Calculated properties

| Compound | Space group | Case | Method | Remark | Result | measured |
|---|---|---|---|---|---|---|
| Cd2SnO4 | Pbam | +0.75% uniaxial strain along [001] | r²SCAN | - | cell length a 5.582 Å; b 9.897 Å; lattice constant c 3.224 Å; ρ_calc 7.599 g cm⁻³; average nearest-neighbour interatomic distance 2.129 Å; shortest O–X distance (X in the first shell) 2.049 Å | Cd2SnO4 (Pbam): a = 5.546, b = 9.888, c = 3.193 Å (diffraction, on the paper's own axes) |
| InGaCdO4 | R3m | on the lattice of InGaZnO4 | PBEsol | without LO-TO splitting | highest phonon wavenumber at q = 0 (without LO–TO splitting) 709 cm⁻¹ | - |
| Cd3HgS2Se2 | R3m | +3.38% [0001]/[11-20] shear strain | PET-OMat-S (machine-learned potential) | - | elastic strain energy 1.321 meV atom⁻¹; shear stress 0.456 GPa | - |
| ordered MoSb0.5P0.5 | Pmn21 | - | WC | - | density of states within about 0.2 eV of the Fermi energy 0.573 states/eV per atom | - |
| Rb3BiF6 | R3 | - | SevenNet-l3i5 (machine-learned potential) | - | single-crystal elastic constant C44 11.12 GPa; polycrystalline Poisson's ratio ν (Hill average) 0.318; v_L (polycrystal) 3.033 km/s; transverse elastic wave velocity in the polycrystal 1.568 km/s; Debye temperature from elastic wave velocities 183.7 K | - |
| BaCuGe3 | I4mm | - | r²SCAN | - | density of states within about 0.2 eV of the Fermi energy 0.197 states/eV per atom; free-carrier plasma energy averaged over all directions 4.895 eV; intraband plasma frequency ω_p (E ∥ ab) 5.803 eV; ħω_p,c 2.128 eV; ρ × λ (directional average) 22.23 10⁻¹⁶ Ω m²; product of resistivity and electron mean free path in the ab plane 16.21 10⁻¹⁶ Ω m² | - |
| BiInO3 | Pmc21 | - | r²SCAN | - | enthalpy of formation -1.49 eV/atom | - |
| ordered Cd0.4Zn0.6Se | R3m | - | r²SCAN | doubtful | static dielectric constant κ 9.8 | - |
| GaAl4As4Sb | Imm2 | - | GW (G₀W₀@r2SCAN) | - | calculated E_g (direct) 2.011 eV | - |
| LaAu2Al | R-3m | - | PBEsol | - | single-crystal elastic constant C13 77.48 GPa; single-crystal elastic constant C33 98.37 GPa; single-crystal elastic constant C44 26.30 GPa; polycrystalline Poisson's ratio ν (Hill average) 0.366; v_L (polycrystal) 3.502 km/s; transverse elastic wave velocity in the polycrystal 1.612 km/s | - |
| Hf3STe3Se2 | P1 | - | rVV10 | - | enthalpy of formation -1.08 eV/atom | - |
| LaNiPdAs2 | I-4m2 | (110) plane strained biaxially by +1% | PBEsol+DMFT | - | maximum long-time d-shell magnetic moment in the paramagnetic phase 0.060 μ_B; maximum short-time (τ = 0) d-shell moment 0.973 μ_B; ratio of the quasiparticle effective mass to the band mass 1.186 | - |